{"formula": "seligmannite PbCuAsS3", "xc": "optB86b-vdW", "mean atomic volume [Å³ per atom]": 22.4, "measured": "volume 22.44 Å³/atom (diffraction)"}
{"formula": "CsLu7Se11", "sg": "Cmce", "case": "geometry: r2SCAN-rVV10", "xc": "CAM-B3LYP", "theoretical electronic band gap [eV]": 4.92}
{"formula": "scheelite-type HfGeO4", "xc": "rev-vdW-DF2", "bulk modulus [GPa]": 227, "measured": "bulk modulus 242 GPa"}
{"formula": "pyrochlore La2Hf2O7", "sg": "Fd-3m", "xc": "r2SCANh", "mean atomic volume [Å³ per atom]": 14.2}
{"formula": "Cs2Ag2TiS4", "sg": "P4_2/mcm", "xc": "B3LYP", "formation energy [eV/atom]": -1.21}
{"formula": "Sr4V2O4(Se2O5)(SeO3)4", "sg": "Fdd2", "xc": "r2SCAN0", "theoretical electronic band gap [eV]": 5.24, "measured": "band gap 2.66 eV (powder, UV-vis diffuse reflectance)"}
{"formula": "alpha-SnO", "sg": "P4/nmm", "xc": "r2SCAN", "formation energy [eV/atom]": -1.36, "measured": "formation enthalpy -285.8 kJ/mol (298 K, Barin thermochemical tables)"}
{"formula": "hexagonal close-packed Tm", "xc": "revTPSS", "longitudinal sound velocity [km/s]": 3.10, "transverse speed of sound [km/s]": 1.86, "T_Debye [K]": 199, "measured": "longitudinal speed of sound 3.009 km/s (293 K), transverse speed of sound 1.809 km/s (293 K), Debye temperature 200 K (compiled low-temperature limit)"}
{"formula": "EuMnO3", "sg": "Pnma", "xc": "r2SCAN", "mean atomic volume [Å³ per atom]": 11.2, "measured": "volume 11.67 Å³/atom (diffraction)"}
{"formula": "Cs2ZnGe3S8", "sg": "P21/c", "xc": "PBE", "a-axis length [angstrom]": 7.380, "length of lattice vector b [angstrom]": 17.218, "unit-cell parameter c [angstrom]": 15.842, "β [°]": 120.55}
{"formula": "ThOTe", "sg": "P4/nmm", "xc": "B3LYP", "remark": "it relaxed far from the starting structure", "a-axis length [angstrom]": 4.060, "unit-cell parameter c [angstrom]": 14.145, "measured": "a = 4.118, c = 7.549 Å (PbFCl type)"}
{"formula": "LaSbS2Br2", "sg": "P2_1/c", "xc": "SCAN", "a-axis length [angstrom]": 8.788, "length of lattice vector b [angstrom]": 9.323, "unit-cell parameter c [angstrom]": 17.646, "β [°]": 104.21}
{"formula": "Ag2WO4", "sg": "Pnn2", "xc": "HSE06+D3", "formation energy [eV/atom]": -1.19, "measured": "Ag2WO4 (phase not stated): formation enthalpy -221.2 kcal/mol (298 K)"}
{"formula": "delafossite CuInO2", "xc": "r2SCAN+D4", "ω_max(Γ) with LO-TO splitting [1/cm]": 722}
{"formula": "Ba2EuSbO6", "sg": "Fm-3m", "xc": "revPBE+D3", "theoretical electronic band gap [eV]": 0.00}
{"formula": "Bi12SiO20", "sg": "I23", "xc": "PBEsol", "mean atomic volume [Å³ per atom]": 15.5, "measured": "volume 15.63 Å³/atom (diffraction)"}